Calculated properties

trigonal BeZnS2 (P3m1, No. 156), +2% [0001] uniaxial strain | LDA (VWN) | m_h* (harmonic average over directions): 0.523 mₑ
cubic indium phosphide (F-43m, No. 216) | PBE | V/N: 26 Å³ per atom; vs experimental value: volume 25.27 Å³/atom (diffraction)